Task: estimate the HSE06 hybrid DFT result for Nb_{Zr} in C5Ti4Zr2 (C2/m) (substitution level 1/6).
Answer: density of states within about 0.4 eV of the Fermi level 0.365 states/eV per atom

Q: What does DFT (PBEsol) give for Va_{N}[0] (next to 2 Ti and 4 Zr) in Hf3N8Ti2Zr3 (Cm) (periodic cell with 48 atoms)?
A: The density of states within about 0.4 eV of the Fermi level is 0.367 states/eV per atom.

Task: estimate the DFT (PBEsol) result for ZrIrPtZn (I-4m2).
Answer: density of states within about 0.4 eV of the Fermi level 0.312 states/eV per atom

Task: estimate the r²SCAN+SOC result for a neutral W vacancy (site 3 of 3) in NbW6Mo (P4/mmm) (32-atom cell).
Answer: density of states within about 0.4 eV of the Fermi level 0.462 states/eV per atom

Task: estimate the optB88-vdW result for Cd substituting for Au in Au4Cu4Ge (I4/mmm) (1 in 12).
Answer: density of states within about 0.4 eV of the Fermi level 0.298 states/eV per atom

Q: What does r²SCAN+rVV10 give for Be_{Ni} in Cu3Au-type InNi3 (substitution level 1/24)?
A: The density of states within about 0.4 eV of the Fermi level is 0.744 states/eV per atom, the spin polarisation near the Fermi level is -44.37 %, the net spin moment of the cell is 5.563 μB and the largest spin moment on one atom is 0.388 μB.

Q: What does DFT (PBEsol) give for Au substituting for Fe in FeGe2 (I4/mcm) (1 in 8)?
A: The density of states within about 0.4 eV of the Fermi level is 0.566 states/eV per atom, the spin polarisation near the Fermi level is -26.24 %, the net spin moment of the cell is 6.702 μB and the largest spin moment on one atom is 1.438 μB.

Q: What does r2SCAN meta-GGA give for Ta8Ge5 (R-3m)?
A: The density of states within about 0.4 eV of the Fermi level is 0.541 states/eV per atom.

Q: What does DFT-LDA give for Sb_{Bi} in Bi6In8Mg (R-3) (substitution level 1/12)?
A: The density of states within about 0.4 eV of the Fermi level is 0.410 states/eV per atom.

Q: What does r2SCAN meta-GGA give for AuMnZn2 (I-4m2)?
A: The density of states within about 0.4 eV of the Fermi level is 0.341 states/eV per atom, the spin polarisation near the Fermi level is -22.77 % and the largest spin moment on one atom is 4.063 μB.

Q: What does r2SCAN meta-GGA give for Ba3Ir2O8Sr (Amm2)?
A: The density of states within about 0.4 eV of the Fermi level is 0.457 states/eV per atom.

Task: estimate the HSE12s result for Rh_{Ge} in A15 triniobium germanide (25% Rh doping).
Answer: density of states within about 0.4 eV of the Fermi level 0.780 states/eV per atom

Task: estimate the optB86b-vdW result for a neutral As vacancy in ZrNi5As (P4/mmm) (28-atom cell).
Answer: density of states within about 0.4 eV of the Fermi level 0.375 states/eV per atom

Task: estimate the DFT (PBEsol) result for Co_{i}[0] in Co2Ga3Sr (Cmcm) (periodic cell with 24 atoms).
Answer: density of states within about 0.4 eV of the Fermi level 0.763 states/eV per atom, spin polarisation near the Fermi level -10.40 %, net spin moment of the cell 1.537 μB and largest spin moment on one atom 1.024 μB

Q: What does DFT (PBEsol) give for Na substituting for W in WAl5 (P6322) (1 in 8)?
A: The density of states within about 0.4 eV of the Fermi level is 0.257 states/eV per atom.

Task: estimate the HSE06 hybrid DFT result for Va_{Cu}[0] in Cu2ScZn10 (P-1) (periodic cell with 26 atoms).
Answer: density of states within about 0.4 eV of the Fermi level 0.314 states/eV per atom

Q: What does r2SCAN meta-GGA give for BiPd6Y (P4/mmm)?
A: The density of states within about 0.4 eV of the Fermi level is 0.413 states/eV per atom.

Q: What does vdW-DF-cx give for Va_{Te}[0] (site 1 of 4) in MoTe8Ti2W (P-6m2) (periodic cell with 48 atoms)?
A: The density of states within about 0.4 eV of the Fermi level is 0.378 states/eV per atom.

Task: estimate the HSE06 hybrid DFT result for W_{Nb}[0] in NbTa2W5 (Pmm2) (periodic cell with 32 atoms).
Answer: density of states within about 0.4 eV of the Fermi level 0.620 states/eV per atom

Q: What does DFT (PBEsol) give for La_{Sr} in AlSn3Sr2Zn4 (P-4m2) (substitution level 1/8) (remark: doubtful)?
A: The density of states within about 0.4 eV of the Fermi level is 0.240 states/eV per atom.

Task: estimate the r2SCAN meta-GGA result for Ge3Si2Sn3 (R3m).
Answer: density of states within about 0.4 eV of the Fermi level 0.135 states/eV per atom

Task: estimate the r²SCAN+D3(BJ) result for Va_{Se}[0] (site 4 of 5) in Pt2Se5Te3Ti2 (P3m1) (periodic cell with 36 atoms).
Answer: density of states within about 0.4 eV of the Fermi level 0.471 states/eV per atom, spin polarisation near the Fermi level 14.95 %, net spin moment of the cell 0.557 μB and largest spin moment on one atom 0.207 μB

Q: What does HSE06 hybrid DFT give for a neutral B interstitial in V15Al (Pm-3m) (32-atom cell)?
A: The density of states within about 0.4 eV of the Fermi level is 0.880 states/eV per atom.

Q: What does WC give for Ag5MgY4 (P4/mmm)?
A: The density of states within about 0.4 eV of the Fermi level is 0.756 states/eV per atom.

Task: estimate the WC result for B substituting for C in TiNb4C4 (I4/m) (1 in 16).
Answer: density of states within about 0.4 eV of the Fermi level 0.421 states/eV per atom

Task: estimate the TM result for Mg2TiRh4In (P4/mmm).
Answer: density of states within about 0.4 eV of the Fermi level 0.281 states/eV per atom

Task: estimate the DFT (PBEsol) result for double perovskite IrLa2MgO6.
Answer: density of states within about 0.4 eV of the Fermi level 0.503 states/eV per atom, spin polarisation near the Fermi level -32.59 % and largest spin moment on one atom 0.458 μB
When IrLa2MgO6 (P21/c) is measured, the ordered moment is 0.6 μB (for Ir, new refinement of earlier neutron powder data).

Task: estimate the SG4 result for Cd substituting for Ag in ScPt2Ag (I4/mmm) (1 in 8).
Answer: density of states within about 0.4 eV of the Fermi level 0.360 states/eV per atom

Q: What does optB88-vdW give for RhSrZn (Pnma)?
A: The density of states within about 0.4 eV of the Fermi level is 0.484 states/eV per atom.

Q: What does HSE06 hybrid DFT give for Al_{i}[0] in Al3CuLa2 (P6_3/mmc) (periodic cell with 36 atoms)?
A: The density of states within about 0.4 eV of the Fermi level is 0.405 states/eV per atom.

Q: What does HSE06 hybrid DFT give for B_{i}[0] in As6Mo3Nb (Cm) (periodic cell with 30 atoms)?
A: The density of states within about 0.4 eV of the Fermi level is 0.303 states/eV per atom.

Task: estimate the r²SCAN+SOC result for Va_{Sc}[0] in B2Ir5Sc2Si (P4/mbm) (periodic cell with 40 atoms).
Answer: density of states within about 0.4 eV of the Fermi level 0.273 states/eV per atom